First-principles data

Mn<sub>2</sub>ReB (011) [Cmcm]; r²SCAN; surface formation energy: 2.58 J/m2
In<sub>2</sub>MgI<sub>4</sub> (110) [P4<sub>2</sub>/mbc]; r²SCAN; surface formation energy: 0.04 J/m2
Tc<sub>3</sub>ReSc<sub>2</sub> (21-30) [P6<sub>3</sub>/mmc]; r²SCAN; surface formation energy: 2.48 J/m2
O3-TiNaO<sub>2</sub> (10-14); r²SCAN; work function: 1.56 eV
Tl6Ti2O6S [Pmmn]; r2SCAN+rVV10; formation energy from the elements: -1.73 eV/atom
AlLiO<sub>2</sub> [I-42d]; r²SCAN; mean atomic volume: 10.1 Å³/atom [experiment: AlLiO2 (P41212): volume = 10.43 Å³/atom (345 K, diffraction)]
TlAu2InTe4 [I222], temperature: 600, bands: hse06, carriers: holes, doping: 19; phonons at Γ and the response to a field (r2SCAN); static dielectric constant used in AMSET: 13.4; effective PO phonon energy ħω_PO: 12 meV
ordered CdSe<sub>0.25</sub>S<sub>0.75</sub> [Pmn2<sub>1</sub>]; r²SCAN; κ<sub>lat</sub> along the a axis at 300 K from the phonon Boltzmann equation in r2SCAN: 7.76 W/(m K); lattice contribution to the thermal conductivity along b at 300 K (Boltzmann transport, r2SCAN meta-GGA): 7.77 W/(m K); κ<sub>ph</sub> ∥ c (300 K, BTE, r2SCAN): 8.37 W/(m K); κ-weighted median phonon MFP (r2SCAN, BTE, 300 K): 238.1 nm; directionally averaged lattice thermal conductivity κ<sub>l</sub> at 300 K for a monoisotopic composition (Peierls–Boltzmann equation, r2SCAN): 8.14 W/(m K); proportion of heat-carrying phonon scattering due to four-phonon interactions in an r2SCAN BTE calculation at 300 K: 30.1 %
LaAlWO6 [P312]; HSE; calculated E<sub>gap</sub>: 4.66 eV
Ta5W4Sb3 [P42/mmc]; r2SCAN+rVV10; density: 16.02 g/cm3; energy above the lowest-energy combination of other phases: 247 meV per atom; atomisation energy per atom: 6.89 eV/atom; N(E<sub>F</sub>): 0.46 per eV per atom
Ga4As2S3 [Cmc21]; r2SCAN+rVV10; calculated E<sub>gap</sub>: 2.26 eV
GaBe<sub>8</sub>Co [R-3m]; r²SCAN (remark: the magnetic order is undecided); maximum atomic magnetic moment μ<sub>max</sub>: 0.69 Bohr magnetons; magnetisation μ<sub>0M</sub>: 0.08 T; Fermi-level spin polarization magnitude: 26 %; FM stabilisation energy against the most favourable competing order: 2 meV per magnetic atom
InSr (010) [Fdd2]; r²SCAN; surface formation energy: 0.42 J/m2
Pr2ReC2 [Pnma]; r²SCAN; formation energy from the elements: -0.36 eV/atom
Fe<sub>12</sub>Y<sub>11</sub>C<sub>18</sub> [Pmm2]; r²SCAN; modulus of rigidity: 86 GPa; Young's modulus E: 217 GPa
ordered GaSb<sub>0.75</sub>As<sub>0.25</sub> [P-43m]; HSE (remark: with a gap too narrow to bar tunnelling); DIBL of the nFET: 57 mV/V; SS (nFET): 69 mV per decade
CdZnI4 [P-43n], (110) surface; r²SCAN; ionisation energy: 6.67 eV
SrMg2Si2O7 [Cmcm]; r²SCAN; density: 3.14 g/cm3; energy above the lowest-energy combination of other phases: 31 meV per atom; atomisation energy per atom: 6.00 eV/atom
Zn<sub>2</sub>AgTlAs<sub>2</sub>S<sub>6</sub> [I222]; r²SCAN; bulk modulus B<sub>0</sub>: 37 GPa
Al2Mo3O12 [R-3], (01-12) surface; r²SCAN; ionisation energy: 8.53 eV
Au<sub>2</sub>ScCa [Fm-3m]; phonons alone in r2SCAN, at 300 K; electron mean free path λ at 300 K (r2SCAN): 5.5 nm
Cu2O3 [Fdd2], (310) surface; r2SCAN+U; work function: 6.81 eV
Si13C12N [R3]; r²SCAN; optical transmission window width above the lowest-energy plasmon: 1.71 eV; photon-energy span of the hyperbolic band: 0.00 eV; C*<sub>ab</sub>: 11; lightness index L*: 43; a* (redness/greenness): -2; color coordinate b*: -11
W<sub>3</sub>Gd<sub>2</sub>O<sub>12</sub> [P2<sub>1</sub>3]; r2SCAN, with HSE06's ε∞; maximum phonon frequency ω<sub>max</sub> at Γ (with NAC): 1010 cm^-1; negative-permittivity bandwidth in the 770–1250 cm⁻¹ range: 128 cm^-1
CaSiTeO<sub>6</sub> [P-6c2]; r²SCAN; net magnetic moment μ: 0.00 μB per atom
Ta<sub>2</sub>Al<sub>2</sub>La<sub>3</sub>Sr<sub>2</sub>LiO<sub>15</sub> [R-3c]; r²SCAN; modulus of rigidity: 76 GPa; Young's modulus E: 197 GPa
NiGe<sub>2</sub>SiO<sub>7</sub> [P2<sub>1</sub>]; r2SCAN+U; mean atomic volume: 10.6 Å³/atom
K2Sr6Cd7Ge39 [R3]; r2SCAN+rVV10; net magnetic moment μ: 0.00 μB per atom
Ta<sub>2</sub>CaO<sub>6</sub> [P-31m], gap: HSE06, wavelength: 589, thickness: 500; r2SCAN with independent particles and HSE06's gap, at long wavelengths; n(0) (IPA): 1.98; static birefringence Δn (IPA): 0.135
ZnSi<sub>3</sub>ON<sub>4</sub> [Cc]; r²SCAN; density: 3.75 g/cm3; energy above the lowest-energy combination of other phases: 132 meV per atom; atomisation energy per atom: 5.48 eV/atom
Zr<sub>4</sub>MgN<sub>6</sub> [C2/m]; GGA-PBEsol; net magnetic moment μ: 0.00 μB per atom
MoTiHfO<sub>7</sub> [Cmcm]; HSE; calculated E<sub>gap</sub>: 1.41 eV